Comparing methods with experiment: band gap

VO2 (P21/c). Calculations give 0.13 eV with DFT (r2SCAN), 0.00 eV with DFT (PBEsol) and 0.00 eV with DFT-LDA. Experiment gives 0.6 eV (optical gap, threshold of d-d transitions, optical absorption).

Sr2Co(BO3)2 (C2/m). Calculations give 4.46 eV with GW (G0W0@r²SCAN), 4.56 eV with hybrid DFT (HSE06) and 1.58 eV with DFT (r2SCAN). Measurements give 3.5 eV (powder, UV-vis diffuse reflectance).

half-Heusler ZrNiSn. Calculations give 1.20 eV with PBE0, 1.02 eV with GW (G0W0@PBE) and 0.61 eV with DFT (r2SCAN). In the lab it is 0.5 eV (half-Heusler, single crystal, angle-resolved photoemission spectroscopy), 0.46 eV (activation of high-temperature resistivity) and 0.66 eV (half-Heusler, single crystal, ARPES).

K3Sb7O9S3 (P63). Calculations give 2.10 eV with DFT (r2SCAN) and 2.54 eV with hybrid DFT (HSE06). Experiment gives 2.25 eV (optical gap, cetineite, single crystal, 298 K, photoconductivity onset) and 2.29 eV (optical gap, cetineite, single crystal, 298 K, optical absorption threshold).

Zr5Sn3 (P63/mcm). Calculations give 0.00 eV with DFT (r2SCAN), 0.00 eV with PW91 and 0.00 eV with DFT (PBEsol). Measurements give 0 eV (a metal, no gap).

BaCo2Al9 (P6/mmm). Calculations give 0.00 eV with DFT (r2SCAN). Measurements give 0 eV (hexagonal BaFe2Al9 type, metallic, no gap).

double perovskite Ba2ScTaO6. Calculations give 4.77 eV with GW (G0W0@PBE), 5.45 eV with PBE0 and 4.68 eV with hybrid DFT (HSE06). In the lab it is 4.66 eV (powder, diffuse reflectance).

YVO2(SeO3)2 (Aem2). Calculations give 2.71 eV with HSE06+D3, 1.47 eV with DFT (r2SCAN) and 2.54 eV with hybrid DFT (HSE06). Experiment gives 2.7 eV (powder, UV-vis diffuse reflectance).

ThRh4B4 (P42/nmc). Calculations give 0.00 eV with DFT (PBEsol) and 0.00 eV with DFT (r2SCAN). In the lab it is 0 eV (B4CeCo4 type, a metal, no gap).

GdPt3Si (P4mm). Calculations give 0.00 eV with DFT (PBE), 0.00 eV with DFT (r2SCAN) and 0.00 eV with r²SCAN+rVV10. Experiment gives 0 eV (metallic, no gap).

beta-TlInS2. Calculations give 1.78 eV with DFT (r2SCAN), 2.71 eV with evGW0 and 2.15 eV with hybrid DFT (HSE06). Measurements give 2.28 eV (layered, fundamental absorption edge), 2.2 eV (indirect) and 2.23 eV (monoclinic layered, 300 K, optical measurements).

Ti2InC (P63/mmc). Calculations give 0.00 eV with DFT (PBE), 0.00 eV with DFT (r2SCAN) and 0.00 eV with DFT-LDA. Measurements give 0 eV (a metal, no gap).

Tb2Mo3Si4 (P21/c). Calculations give 0.00 eV with DFT (PBEsol). Experiment gives 0 eV (a metal, no gap).

rock-salt NdO. Calculations give 0.00 eV with DFT (PBEsol), 0.00 eV with DFT (PBE) and 0.00 eV with hybrid DFT (HSE06). Measurements give 0 eV (NaCl type, metallic, no gap).

sillimanite (Al2SiO5) (Pnma). Calculations give 5.96 eV with DFT (r2SCAN), 8.69 eV with GW (G0W0@r²SCAN) and 5.09 eV with DFT (PBE). Experiment gives 9.1 eV (single crystal, XPS valence edge plus core-level electron energy loss onset).

BaAg2SnS4 (I222). Calculations give 0.28 eV with DFT-LDA, 1.80 eV with GW (G0W0@HSE06) and 0.26 eV with DFT (PBEsol). Measurements give 1.88 eV (orthorhombic, single crystal) and 1.77 eV (powder, UV-Vis-NIR diffuse reflectance).